Calculated properties

r2SCAN meta-GGA predicts that intermetallic Ba2AuZn3Ga4 (P-4m2) (remark: metallic, and in good metals electrons carry most of the heat) has a K/μ of 2.01, a longitudinal sound velocity of 3.60 km/s, a v_t of 1.97 km/s, an average speed of sound of 2.19 km/s, a Debye temperature T_D of 232 K and a κ_ph,min of 0.53 W/(m·K). r2SCAN meta-GGA predicts that CF-type CaAl2O4 has a K/μ of 1.49, a longitudinal sound velocity of 9.87 km/s, a v_t of 5.87 km/s, an average speed of sound of 6.50 km/s, a Debye temperature T_D of 917 K and a κ_ph,min of 2.7 W/(m·K). r2SCAN meta-GGA gives barium aluminum oxide (Ba2Al6O11) (Pnnm) a K/μ of 1.74, a longitudinal sound velocity of 7.23 km/s, a v_t of 4.13 km/s, an average speed of sound of 4.58 km/s, a Debye temperature T_D of 588 K and a κ_ph,min of 1.6 W/(m·K). r2SCAN meta-GGA predicts that manganese iron rhodium germanide (MnFeRhGe) (Pmn21) (remark: metallic, and in good metals electrons carry most of the heat) has a K/μ of 2.40, a longitudinal sound velocity of 5.07 km/s, a v_t of 2.62 km/s, an average speed of sound of 2.93 km/s, a Debye temperature T_D of 370 K and a κ_ph,min of 1.0 W/(m·K). r2SCAN meta-GGA gives Zr2SeS2 (C2/m) (remark: metallic, and in good metals electrons carry most of the heat) a K/μ of 1.69, a longitudinal sound velocity of 5.29 km/s, a v_t of 3.05 km/s, an average speed of sound of 3.38 km/s, a Debye temperature T_D of 362 K and a κ_ph,min of 0.82 W/(m·K). r2SCAN meta-GGA gives intermetallic La3ZnGa2 (P4/mmm) (remark: metallic, and in good metals electrons carry most of the heat) a K/μ of 1.95, a longitudinal sound velocity of 3.71 km/s, a v_t of 2.05 km/s, an average speed of sound of 2.29 km/s, a Debye temperature T_D of 227 K and a κ_ph,min of 0.49 W/(m·K). r2SCAN+rVV10 gives BaAgBi (P63/mmc) a K/μ of 1.55, a longitudinal sound velocity of 3.14 km/s, a v_t of 1.85 km/s, an average speed of sound of 2.05 km/s, a Debye temperature T_D of 191 K and a κ_ph,min of 0.37 W/(m·K). Experimentally, it has a Debye temperature of 173 K (single crystal, calorimetric, low-temperature Cp/T fit with T^3 and T^5 terms). r2SCAN meta-GGA gives intermetallic CaPtCd (Pnma) (remark: metallic, and in good metals electrons carry most of the heat) a K/μ of 2.92, a longitudinal sound velocity of 3.59 km/s, a v_t of 1.74 km/s, an average speed of sound of 1.96 km/s, a Debye temperature T_D of 208 K and a κ_ph,min of 0.50 W/(m·K). r2SCAN meta-GGA gives intermetallic LaPtAl5 (P4/mmm) (remark: metallic, and in good metals electrons carry most of the heat) a K/μ of 1.48, a longitudinal sound velocity of 5.52 km/s, a v_t of 3.29 km/s, an average speed of sound of 3.65 km/s, a Debye temperature T_D of 403 K and a κ_ph,min of 0.93 W/(m·K). r2SCAN meta-GGA gives intermetallic LaScHfPt2 (I-4m2) (remark: metallic, and in good metals electrons carry most of the heat) a K/μ of 4.12, a longitudinal sound velocity of 3.70 km/s, a v_t of 1.59 km/s, an average speed of sound of 1.79 km/s, a Debye temperature T_D of 188 K and a κ_ph,min of 0.47 W/(m·K). r2SCAN meta-GGA predicts that intermetallic YMg3Ag2 (P6/mmm) (remark: metallic, and in good metals electrons carry most of the heat) has a K/μ of 2.01, a longitudinal sound velocity of 4.50 km/s, a v_t of 2.46 km/s, an average speed of sound of 2.75 km/s, a Debye temperature T_D of 293 K and a κ_ph,min of 0.68 W/(m·K). r2SCAN meta-GGA gives chromium gallium silicide (Cr6GaSi) (Pm-3) (remark: metallic, and in good metals electrons carry most of the heat) a K/μ of 0.79, a longitudinal sound velocity of 6.07 km/s, a v_t of 4.17 km/s, an average speed of sound of 4.54 km/s, a Debye temperature T_D of 584 K and a κ_ph,min of 1.5 W/(m·K).